Calculated properties

[PBEsol+U] CrRbS2O8 (space group P-3): largest atomic spin magnetic moment = 2.893 μB
[HSE03] La6P5S (space group C2/m), (010) surface, 12.6 Å film: electronic DOS in a window of about ±0.2 eV centered on the Fermi energy = 0.246 states/eV per atom
[PBEsol] Rh4TiMg3 (space group R-3m) (remark: without LO-TO splitting): ω_max(Γ) = 330 cm^-1
[HSE06] Bi3Te4, iodine at the tellurium position (ITe) (6-fold site) in a sheet, I doping level: 6.25%: WF = 4.34 eV
[r2SCAN+rVV10] NaFeGe2O6 (space group C2/c) (remark: not the ground state; doubtful: it includes the strain energy of another functional's geometry): ΔE_f = -1.88 eV per atom
[rev-vdW-DF2] MoWS3Te (space group Pm), free-standing 2D crystal, N = 2 layers: cleavage energy E_cl = 0.37 J/m2
[PBEsol] Ag3PSe4 (space group Pmn21): Hill-averaged shear modulus G_H = 12.20 GPa, VRH Young's modulus = 33.71 GPa, polycrystalline Poisson's ratio ν (Hill average) = 0.382, polycrystalline longitudinal sound velocity = 3.269 km/s, isotropic aggregate V_S = 1.429 km/s, elastic Debye temperature θ_D = 168.2 K
[PBEsol] AlMn2Cr (space group P4/mmm), gallium at the aluminum position (GaAl), Ga doping level: 25%: electronic DOS in a window of about ±0.4 eV centered on the Fermi energy = 0.927 states/eV per atom, spin polarisation near the Fermi level = -39.90 %, net spin magnetisation per cell = 3.25 μB, largest atomic spin magnetic moment = 0.643 μB
[HSE06] (100) GaMgAs surface (space group C2), 14.8 Å slab: calculated minimum vertical band gap = 0.590 eV
[PBEsol] (010) ScSbTe surface (space group Pnma), 6.1 Å slab: electronic DOS in a window of about ±0.2 eV centered on the Fermi energy = 0.563 states/eV per atom
[PBEsol] CrB2 (space group R-3m): calculated electronic band gap = 0.00 eV [lab value: CrB2 (P6/mmm): band gap = 0 eV (a metal, no gap)]
[r2SCAN] (100) ZnCd4SeTe4 surface (space group I-4m2), 9.0 Å slab: E_vac − E_CBM = 3.79 eV
[r2SCAN] ilmenite-type MnNaCl3, neutral vacant sodium site (VNa), 30 atoms/cell: net spin magnetisation per cell = 29 μB, largest atomic spin magnetic moment = 4.572 μB
[SCAN] Al2Ni3Co (space group P4mm), neutral vacant nickel site (VNi) (site 2 of 3), 24 atoms/cell: electronic DOS in a window of about ±0.4 eV centered on the Fermi energy = 0.542 states/eV per atom, spin polarisation near the Fermi level = -12.01 %, largest atomic spin magnetic moment = 1.559 μB
[PBEsol] AlB5P5As (space group Pm), neutral P vacancy (site 2 of 5), 24-atom cell, from the pure elements (remark: doubtful: the cell, or its vacuum, may be too small for this result): defect formation energy = 4.79 eV
[HSE06] ZnCu2GeS2Se2 (space group Pmn2_1) (remark: doubtful: it includes the strain energy of another functional's geometry): ΔE_f = -0.53 eV per atom
[MS-B86bl] PtNi2Al3 (space group Pmmm), In substituting for Al (next to 6 Al, 6 Ni and 2 Pt), 1 in 12 (remark: doubtful: it includes the strain energy of another functional's geometry): substitutional energy = 1.49 eV
[BLYP] Al3Fe4B2 (space group P4/mmm): electronic DOS in a window of about ±0.4 eV centered on the Fermi energy = 0.514 states/eV per atom
[MVS] Mg2Sc2Zr, (001) film, about 11 Å thick (on the ordered crystal's own axes): electronic DOS in a window of about ±0.2 eV centered on the Fermi energy = 0.712 states/eV per atom
[r2SCAN+SOC] InHf2N (space group R-3m), boron at the nitrogen position (BN), sublattice concentration 1/7: electronic DOS in a window of about ±0.4 eV centered on the Fermi energy = 0.340 states/eV per atom
[PBEsol] W6Ta (space group I4/mmm): volume per atom = 15.9 Å³/atom
[PBEsol] MgZnGa4O8 (space group C2/m), Cd substituting for Ga (4-fold site), 1 in 8: substitutional energy = 3.71 eV
[PBEsol] (110) Pd2PtFe3 surface (space group Pmmm), 8.7 Å slab: surface formation energy = 2.05 J/m2
[HSE06] monoclinic NbAlO4 (space group C2/m), indium at the niobium position (InNb), sublattice concentration 1/6: calculated largest spacing between adjacent energy levels near the Fermi level = 2.475 eV, calculated E_gap (HOMO-LUMO) = 1.367 eV, net spin magnetisation per cell = 2 μB, largest atomic spin magnetic moment = 0.894 μB
[r2SCAN+D3(BJ)] Pt2S2SeTe (space group P3m1), neutral vacant sulfur site (VS) (site 4 of 4), 36 atoms/cell: electronic DOS in a window of about ±0.4 eV centered on the Fermi energy = 0.209 states/eV per atom
[r2SCAN+D3(BJ)] Pt3TiTe8 (space group P-3m1): electronic DOS in a window of about ±0.4 eV centered on the Fermi energy = 0.505 states/eV per atom
[r2SCAN] Ga2S3 (space group I4_1md), germanium at the gallium position (GeGa), Ge doping level: 25%: cell parameter a = 6.809 angstrom, c = 11.08 angstrom, ⟨d_NN⟩ (dopant site, 4-fold coordination) = 2.423 angstrom, volumetric strain based on volume per atom = 4.851 %
[vdW-DF3-opt1] Pd3V13 (space group Amm2), neutral vacant vanadium site (Va_V) (site 1 of 7), 32 atoms/cell: electronic DOS in a window of about ±0.4 eV centered on the Fermi energy = 1.141 states/eV per atom
[TM] Sr3As2 (space group Immm), (010) surface, 6.0 Å film (remark: doubtful: it includes the strain energy of another functional's geometry): surface formation energy = 0.46 J/m2
[HSE06] In2Ca2SrAs4 (space group C2/m): crystallographic density D_x = 4.391 g cm⁻³, average nearest-neighbour interatomic distance = 2.748 angstrom, cell parameter a = 14.42 angstrom, unit cell dimension b = 4.284 angstrom, c = 10.96 angstrom, interaxial angle β in the conventional cell = 128.9 °
[HSE06+D3] Bi2OS2 (space group C2/m), sheet, 1 layer: calculated electronic band gap = 2.79 eV [lab value: bulk Bi2OS2 (tetragonal layered, CeOBiS2 type, P4/nmm): band gap = 0.99 eV (powder, diffuse reflectance)]
[HSE06+D3] SbAsO3 (space group P2_1/c), free-standing 2D crystal, layer count 1: calculated minimum vertical band gap = 5.378 eV